Calculated properties

Within vdW-DF2, NaCuS (P63/mmc) is found to have a wavenumber of the lowest-lying optical phonon at the Brillouin zone centre (negative if imaginary) of 45.29 cm⁻¹. Ba2AgCuSb2 (P-6m2) (on the lattice of Ba2AgCuAs2) was studied in r²SCAN, where its computed bandgap equals 0.00 eV. InRu2Hf (Fm-3m) was studied in PET-OMat-S (machine-learned potential), where its shear modulus (VRH average) equals 77.56 GPa, its VRH Young's modulus equals 203.2 GPa, its stiffness matrix element C11 equals 270.3 GPa, its stiffness matrix element C12 equals 132.3 GPa, its stiffness matrix element C44 equals 83.82 GPa and its VRH Poisson's ratio equals 0.310. Within PBEsol, PtSb2 (Fm-3m) is found to have an average volume per atom of 23.3 Å^3/atom. Measurements on PtSb2 (Pa-3) find a volume of 22.28 Å³/atom (diffraction). Ga3InAsSb3 (R3m) (-3% isotropic strain within the (0001) plane) was studied in r²SCAN+D3(BJ)+SOC, where its computed bandgap equals 0.00 eV. ZnY2F8 (C2/m) was studied in r²SCAN+D3(BJ), where its computed lowest direct band-gap energy E_dir equals 7.052 eV. Within PBEsol, Ga3Ti4 (P6/mmm) (remark: without LO-TO splitting) is found to have a maximum zone-center phonon frequency (no LO-TO splitting) of 327 cm⁻¹. Within PET-OMat-S (machine-learned potential), NbZrC (P-62m) is found to have an average volume per atom of 14.4 Å^3/atom. Within PBEsol, B7P2Bi3Sb2 (R3m) (at 7.5 GPa) is found to have a wavenumber of the lowest-lying optical phonon at the Brillouin zone centre (negative if imaginary) of 41.05 cm⁻¹. CsHF2 (R-3m) was studied in vdW-DF, where its electron effective mass m* equals 0.52 m_e. MgHgZn2S4 (R3m) was studied in PBEsol, where its wavenumber of the lowest-lying optical phonon at the Brillouin zone centre (negative if imaginary) equals 30.75 cm⁻¹. Rh7Ga (Fm-3m) was studied in GFN1-xTB (tight binding) (remark: without LO-TO splitting), where its maximum zone-center phonon frequency (no LO-TO splitting) equals 256 cm⁻¹.